DFT results

[PBE+D3(BJ)] CdBiO2Br (P21/m), (010)-oriented surface, film 4.2 angstroms in thickness: ionisation energy = 6.62 eV
[r2SCAN meta-GGA] SiSeS, 2D sheet: ionisation energy = 6.47 eV
[r2SCAN+D3(BJ)] sodium tin nitride (NaSnN) (P63mc), (11-20)-oriented surface, film 6.6 angstroms in thickness: ionisation energy = 3.51 eV
[revPBE+D3(BJ)] In2PSb (R3m), (11-20)-oriented surface, film 6.7 angstroms in thickness: ionisation energy = 4.78 eV
[r2SCAN+D3(BJ)] B1 cesium chloride, (001)-oriented surface, film 13.8 angstroms in thickness: ionisation energy = 6.07 eV; vs experiment: CsCl (Pm-3m): ionisation energy = 7.71 eV (photoelectric threshold)
[DFT (PBEsol)] t-hafnium oxide, (101)-oriented surface, film 11.7 angstroms in thickness: ionisation energy = 6.83 eV
[DFT (PBEsol)] PbSO3 (P21/m), (010) surface, 10.6 Å film: ionisation energy = 6.13 eV
[DFT-LDA] MgPbSSe (R3m), (11-20)-oriented surface, film 8.1 angstroms in thickness: ionisation energy = 5.37 eV
[r2SCAN+D3(BJ)] ilmenite-type cadmium metastannate, (11-20)-oriented surface, film 8.2 angstroms in thickness: ionisation energy = 7.07 eV
[PBE0@PBE] tin zinc telluride (SnZnTe2) (R3m), 2D sheet, 1L (remark: doubtful): ionisation energy = 5.72 eV
[HSE06@PBE] 3R-MoS2 (R3m), sheet, 3 layers (remark: doubtful): ionisation energy = 5.49 eV; vs experiment: MoS2 (2H monolayer, P63/mmc): ionisation energy = 6.02 eV (monolayer, UPS)
[PBE+D3(BJ)] In2SeS (R3m), 2D sheet, 1L (remark: doubtful): ionisation energy = 6.29 eV
[PBE+D3(BJ)] potassium sodium chloride (K4NaCl5) (C2/m), (100)-oriented surface, film 19.1 angstroms in thickness: ionisation energy = 4.79 eV
[DFT-LDA] magnesium zinc oxide (MgZnO2) (Pmn21), (100)-oriented surface, film 9.9 angstroms in thickness: ionisation energy = 6.12 eV
[PBE+D3] rhombohedral LaAlO3 (R-3c), (11-20) surface, 10.7 Å film: ionisation energy = 6.24 eV
[DFT (PBE)] Bi3SbSe2Te4, neutral Te-site vacancy (next to 1 Bi and 2 Sb) in a sheet, 20-atom simulation cell (remark: doubtful): ionisation energy = 5.14 eV